{"formula": "C18H12N4", "sg": "#2", "case": "at 1 GPa", "xc": "HISS", "theoretical smallest direct gap [eV]": 2.475}
{"formula": "gold tribromide", "sg": "#14", "case": "on the lattice of AuCl3", "xc": "DFT-LDA", "remark": "doubtful: the gap is so narrow that the bands may be crossed or inverted", "theoretical smallest direct gap [eV]": 0.236}
{"formula": "Sr6SSe3Te2", "sg": "#12", "xc": "PBE0", "theoretical smallest direct gap [eV]": 3.501}
{"formula": "Cs2PdF3Br", "sg": "#38", "case": "-2.25% biaxial strain in the (001) plane", "xc": "DFT-LDA", "theoretical smallest direct gap [eV]": 1.535}
{"formula": "α-krypton difluoride", "sg": "#139", "case": "at 0.5 GPa", "xc": "HSE06+D3", "theoretical smallest direct gap [eV]": 5.515}
{"formula": "argutite (germanium oxide)", "case": "+1% uniaxial strain along [100]", "xc": "PBE0@PBE", "theoretical smallest direct gap [eV]": 4.157, "lab value": "unstrained GeO2 (rutile, P42/mnm): band gap = 4.68 eV (10 K, optical absorption)"}
{"formula": "LiB3S5", "sg": "#1", "xc": "BLYP+D3(BJ)", "theoretical smallest direct gap [eV]": 2.539}
{"formula": "Cu2PbGeS2Se2", "sg": "#5", "xc": "HSE12", "theoretical smallest direct gap [eV]": 2.581}
{"formula": "TaVP2O10", "sg": "#99", "case": "at 6 GPa", "xc": "N12", "theoretical smallest direct gap [eV]": 1.621}
{"formula": "LiO2Cl", "sg": "#138", "xc": "BEEF-vdW", "remark": "doubtful: it relaxed to a cell whose proportions differ from the given one's by over 8%", "theoretical smallest direct gap [eV]": 2.819}
{"formula": "Sn2Ta2O7", "sg": "#12", "case": "+3% biaxial strain in the (001) plane", "xc": "HSEsol", "theoretical smallest direct gap [eV]": 2.819}
{"formula": "MgCdSi2As4", "sg": "I-4", "xc": "r2SCANh", "theoretical smallest direct gap [eV]": 2.041}
{"formula": "tritin tetroxide", "sg": "#14", "xc": "SG4", "theoretical smallest direct gap [eV]": 2.049}
{"formula": "CuAl2PSe2", "sg": "#119", "xc": "M06-2X", "theoretical smallest direct gap [eV]": 4.681}
{"formula": "C6H8N2O2", "sg": "#14", "xc": "HSE06+D3(BJ)", "theoretical smallest direct gap [eV]": 3.380}
{"formula": "O3-type sodium cobalt oxide", "case": "+0.5% uniaxial strain along [1-100]", "xc": "WC", "theoretical smallest direct gap [eV]": 0.831}
{"formula": "calcium metavanadate", "sg": "#12", "xc": "revTPSS", "theoretical smallest direct gap [eV]": 2.937}
{"formula": "C11H7N", "sg": "#4", "case": "+2.25% biaxial strain in the (001) plane", "xc": "r2SCAN50", "theoretical smallest direct gap [eV]": 5.835}
{"formula": "tetragonal PbTiO3", "sg": "P4mm", "case": "+2.25% shear strain between [110] and [001]", "xc": "HSE", "theoretical smallest direct gap [eV]": 3.961, "hole mass (harmonic mean over directions) [m_e]": 0.551, "energy relative to the unstrained cell [meV/atom]": 0.942, "shear stress [GPa]": 0.988}
{"formula": "carbon ditelluride", "sg": "#60", "xc": "rev-vdW-DF2", "theoretical smallest direct gap [eV]": 0.873}
{"formula": "C6H18Si2Po", "sg": "#15", "xc": "PBE0", "theoretical smallest direct gap [eV]": 5.204}
{"formula": "Hg2GeSe4", "sg": "#121", "xc": "HSE", "theoretical smallest direct gap [eV]": 1.418, "median energy of the optical transitions [eV]": 5.013, "lab value": "Hg2GeSe4 (I-4): band gap = 1.17 eV (powder, UV-vis diffuse reflectance)"}
{"formula": "HfZr2SiO8", "sg": "Pmmn", "xc": "GGA-PBEsol", "theoretical smallest direct gap [eV]": 2.564}
{"formula": "lead diiodide", "sg": "#62", "xc": "r²SCAN", "theoretical smallest direct gap [eV]": 2.775, "lab value": "PbI2 (hexagonal, P-3m1): band gap = 2.32 eV (298 K)"}